First-principles data

Task: estimate the HSE06+D3(BJ) result for the (110) surface of rock-salt LiCl (Fm-3m) (14.3 Å film).
Answer: theoretical minimum vertical band gap 6.383 eV
Experiment gives bulk LiCl (Fm-3m) a band gap of 9.4 eV.

Task: estimate the PET-MAD-S 1.6 (machine-learned potential) result for the neutral P vacancy (V_P) in NbPS (Immm) (30-atom cell, from the pure elements).
Answer: formation energy E_f 1.53 eV

Q: What does GGA-PBEsol give for Sc3In5N8 (Cmm2)?
A: The lattice parameter a is 6.996 Å, the cell parameter along the b axis is 7.000 Å and the c-axis length is 9.803 Å.

Q: What does DFT-LDA give for a (11-20)-oriented GePbCSn surface (P3m1) (6.1 Å film)?
A: The electron work function is 4.25 eV.

Q: What does GGA-PBE give for Zr3CN2 (P-3m1)?
A: The average DOS within approximately ±0.4 eV of the Fermi level is 0.282 states/eV per atom.

Q: What does GGA-PBEsol give for a (100)-oriented Al3AuLa surface (I4mm) (8.7 Å film)?
A: The average nearest-neighbor distance is 2.694 Å, the film thickness measured between the outermost atomic centers is 6.793 Å and the minimum atomic pair distance r_min is 2.483 Å.

Q: What does rVV10 give for an isolated sheet of chromium sulfide bromide (Pmmn) (2 layers)?
A: The theoretical energy gap is 0.46 eV.
In the lab, CrSBr (Pmmn) shows an optical gap of 1.32 eV (film, 7 layers, 4 K, micro-photoluminescence).

Task: estimate the GGA-PBEsol result for a (100)-oriented GaIn2NSb2 surface (I-4m2) (6.1 Å film).
Answer: average nearest-neighbor distance 2.412 Å and minimum atomic pair distance r_min 2.125 Å

Q: What does DFT-LDA give for the (110) surface of ScGaAlN3 (I4mm) (8.6 Å film)?
A: The ionization energy is 4.47 eV.

Task: estimate the GGA-PBE result for a N dopant on an O site (N_O) (site 1 of 2) in titanium orthosilicate (C2) (under +0.5% of biaxial strain in the (110) plane ({100} on the underlying cubic axes), 6.25% N).
Answer: lattice parameter a 7.958 Å, cell parameter along the b axis 7.991 Å, c-axis length 5.627 Å, ⟨dNN⟩ (dopant site, 2-fold coordination) 1.798 Å and relative change in volume per atom 0.840 %

Task: estimate the GGA-PBE result for BiAu3 (Pmmn) (remark: doubtful).
Answer: average DOS within approximately ±0.2 eV of the Fermi level 0.426 states/eV per atom

Task: estimate the PBE0@PBE result for a (10-10)-oriented wurtzite aluminum phosphide surface (P63mc) (16.7 Å film).
Answer: theoretical minimum vertical band gap 3.350 eV
In experiments on bulk AlP (zincblende, F-43m), the smallest direct gap is 3.62 eV (300 K, excitonic gap, photoluminescence).

Q: What does GGA-PBEsol give for a (11-20)-oriented Al5P3N2 surface (R3m) (7.2 Å film) (remark: doubtful: it includes the strain energy of another functional's geometry)?
A: The specific surface energy is 0.66 J/m².

Task: estimate the GGA-PBE result for a neutral O vacancy (next to 1 Ta) in K2TaNbO6 (P4mm) (30-atom cell).
Answer: largest displacement of a host atom 0.208 Å

Q: What does HSE06@PBE give for an isolated sheet of orthorhombic antimony triselenide (Pnma) (2 layers)?
A: The ionization energy is 5.32 eV.
When Sb2Se3 (orthorhombic, Pbnm setting, Pnma) is measured, the ionisation energy is 5.13 eV ((100) face, XPS valence band edge and secondary electron cut-off).

Task: estimate the DFT-LDA result for WSSe (Cm).
Answer: theoretical energy gap 0.74 eV
Experiment gives WSSe (P3m1) an optical gap of 1.9 eV (film, 1 layer, 0 K, photoluminescence).

Q: What does PBE+D3(BJ) give for a neutral Se vacancy (site 2 of 3) in Pt2SSe3 (P3m1) (24-atom cell)?
A: The average DOS within approximately ±0.4 eV of the Fermi level is 0.271 states/eV per atom.

Q: What does PBE+D3(BJ) give for a sheet of Cu2WS2Se2 (Fmm2) (1 layer) (remark: doubtful)?
A: The electron affinity χ is 3.85 eV.

Task: estimate the GGA-PBEsol result for BiAl2Ga2As3 (Fmm2).
Answer: average volume per atom 24.9 Å³/atom

Task: estimate the DFT-LDA result for In5GaN3As3 (P31m).
Answer: C33 166.1 GPa, C44 23.46 GPa, Poisson's ratio (Hill) 0.356 and Vickers hardness (empirical model) 3.981 GPa

Task: estimate the GGA-PBEsol result for a (11-20)-oriented wurtzite cadmium selenide surface (6.4 Å film).
Answer: electron affinity χ 4.07 eV
Experiment gives CdSe (P63mc) an electron affinity of 4.95 eV (approximate value).

Q: What does GFN1-xTB (tight binding) give for a neutral Si self-interstitial (Si_i) in GeCSi10 (P1) (48-atom cell)?
A: The theoretical largest energy gap near the Fermi level is 0.439 eV and the theoretical E_LUMO − E_HOMO is 0.439 eV.

Task: estimate the GGA-PBEsol result for In2Pd3PCl (R3m).
Answer: average DOS within approximately ±0.4 eV of the Fermi level 0.398 states/eV per atom

Task: estimate the GGA-PBE result for a Zn dopant on a Co site (Zn_Co) in Co4NbTa (F-43m) (1 in 16).
Answer: lattice parameter a 6.743 Å, ⟨dNN⟩ (dopant site, 6-fold coordination) 2.410 Å and relative change in volume per atom 0.984 %